At the r²SCAN level, hexagonal Pb3Th2Zr4N4 (lead thorium zirconium nitride) (space group #194) (spin polarisation off) shows an E_form of -1.17 eV per atom.

At the r²SCAN+rVV10 level, monoclinic MnIn17Ga18As35Te (space group #6) shows an E_form of -0.38 eV per atom.

At the r²SCAN level, hexagonal SrZr2N3 (strontium zirconium nitride) (space group #194) shows an E_form of -1.59 eV per atom.

According to r²SCAN, Ca9Cd2CoZr12O36 (space group P1) has an E_form of -3.35 eV per atom.

At the r²SCAN level, trigonal Zr6O (zirconium oxide) (space group #162) shows an E_form of -0.86 eV per atom.

At the r²SCAN level, tetragonal intermetallic Hf5Re3Hg3 (space group #107) shows an E_form of -0.29 eV per atom.

At the r²SCAN level, WC (space group P63/mmc) (no spin) shows an E_form of 0.06 eV per atom. When WC (P-6m2) is measured, the formation enthalpy is -40.1 kJ/mol (at 298 K, by combustion calorimetry).

At the r²SCAN level, cubic BaAlSi (barium aluminum silicide) (space group #198) shows an E_form of -0.37 eV per atom.

At the r²SCAN level, NiHf8Si4Te8 (space group R-3m) shows an E_form of -0.77 eV per atom.

According to r²SCAN, triclinic La4Ti26N39 (lanthanum titanium nitride) (space group #2) has an E_form of -1.66 eV per atom.

According to r²SCAN, rhombohedral B2TeO6 (space group #148) has an E_form of -1.79 eV per atom.

According to r²SCAN, monoclinic CaCu5V2O12 (calcium copper vanadium oxide) (space group #5) has an E_form of -1.58 eV per atom.

At the r²SCAN+rVV10 level, tetragonal ordered Cs0.5K0.5Si (space group #142) shows an E_form of -0.12 eV per atom.

According to r²SCAN, tetragonal NaSr14B5N15 (space group #83) has an E_form of -1.04 eV per atom.

At the r²SCAN level, Ta2Ge2C (space group P-3m1) shows an E_form of -0.17 eV per atom.

According to r²SCAN, cubic LaCoSi (lanthanum cobalt silicide) (space group #198) has an E_form of -0.59 eV per atom.

At the r²SCAN+rVV10 level, rhombohedral Sr10Sb2Te7 (space group #166) shows an E_form of -1.78 eV per atom.

At the PBEsol level, cubic intermetallic LuMn26Co27 (space group #221) shows an E_form of 0.07 eV per atom.

At the r²SCAN+rVV10 level, Mg10GeTe12 (space group P3) shows an E_form of -0.86 eV per atom.

According to r²SCAN, rhombohedral MnFe3Si4 (manganese iron silicide) (space group #146) has an E_form of -0.28 eV per atom.

According to SCAN, Pb2Rh2O7 pyrochlore has an E_form of -1.10 eV per atom.

According to r²SCAN+U, SrNiSi2O6 (space group C2/c) has an E_form of -2.87 eV per atom.

At the r²SCAN level, tetragonal TiIrVO6 (titanium iridium vanadium oxide) (space group #113) shows an E_form of -2.26 eV per atom.

At the r²SCAN+rVV10 level, Cs2Yb6Au2SnSb3 (space group P4mm) shows an E_form of -0.95 eV per atom.

According to r²SCAN, tetragonal Sc4Te4Se (space group #87) has an E_form of -1.49 eV per atom.

According to r²SCAN, CsMgBeAl7V2O18 (space group R3m) has an E_form of -3.03 eV per atom.

At the r²SCAN+rVV10 level, tetragonal CsRh48Te8 (cesium rhodium telluride) (space group #111) shows an E_form of -0.09 eV per atom.

At the r²SCAN+U level, trigonal Al2WO6 (aluminum tungsten oxide) (space group #150) shows an E_form of -2.80 eV per atom.

At the r²SCAN level, tetragonal NiZrTe (nickel zirconium telluride) (space group #129) shows an E_form of -0.51 eV per atom.

At the LDA level, GaTi36O18 (space group P3m1) shows an E_form of -2.03 eV per atom.

At the r²SCAN level, Sc4Co3Cd3 (space group P4/mmm) shows an E_form of -0.28 eV per atom.

At the r²SCAN level, monoclinic Ti7N9 (titanium nitride) (space group #12) shows an E_form of -1.69 eV per atom.